Lattice constant a: calculated and measured

BaNd2MnS5 (I4/mcm): calculated: PBE 7.912 Å | lab: 7.858 Å (diffraction)
BiTe (P-3m1): calculated: PBE+D3(BJ) 4.423 Å; r²SCAN+D3(BJ) 4.429 Å; rVV10 4.524 Å | lab: 6.47 Å (298 K)
Zr5Sn4 (P63/mcm): calculated: r2SCAN 8.814 Å | lab: 8.765 Å (hexagonal Ti5Ga4-like filled Mn5Si3 type (Ti5Si4 type in paper), powder XRD)
SnSb4Te7 (P-3m1): calculated: r²SCAN+rVV10 4.317 Å | lab: 4.295 Å
Li2HfF6 (P-31m): calculated: PBEsol 4.952 Å; r2SCAN 4.942 Å; HSE06 4.986 Å | lab: 4.969 Å (Li2ZrF6 type); 4.975 Å (diffraction structure determination)
β-Pd2As: calculated: r2SCAN 6.683 Å | lab: 6.65 Å (β, Fe2P type (C22), X-ray powder diffraction); 6.64 Å (β, Fe2P type (C22), single crystal, single-crystal X-ray diffraction); 6.62 Å (β, Fe2P type (C22))
Be5Hf (P6/mmm): calculated: r2SCAN 4.516 Å; PBEsol 4.501 Å; PBE 4.525 Å | lab: 4.519 Å (D2d); 4.534 Å (CaZn5 type, X-ray diffraction)
CdCl2-type MgCl2: calculated: r²SCAN+D3(BJ) 3.608 Å; PBE+D3(BJ) 3.617 Å; rev-vdW-DF2 3.631 Å | lab: 3.632 Å (chloromagnesite, 298 K, X-ray diffraction); 3.636 Å (chloromagnesite); 3.635 Å (295 K, synchrotron powder X-ray diffraction)